{"compound": "SnSi5", "space_group": "P3m1", "method": "DFT-PBEsol", "mean atomic volume [Å^3/atom]": 22.2}
{"compound": "MnAlO3", "space_group": "R-3", "method": "r²SCAN+rVV10", "remark": "not the ground state", "mean atomic volume [Å^3/atom]": 9.3}
{"compound": "MgCd3STe3", "space_group": "Pm", "method": "DFT-PBEsol", "mean atomic volume [Å^3/atom]": 31.3}
{"compound": "wurtzite MgS", "space_group": "P63mc", "method": "PET-MAD-S 1.6 (machine-learned potential)", "mean atomic volume [Å^3/atom]": 22.7, "experiment": "MgS (Fm-3m): volume = 17.61 Å³/atom (diffraction)"}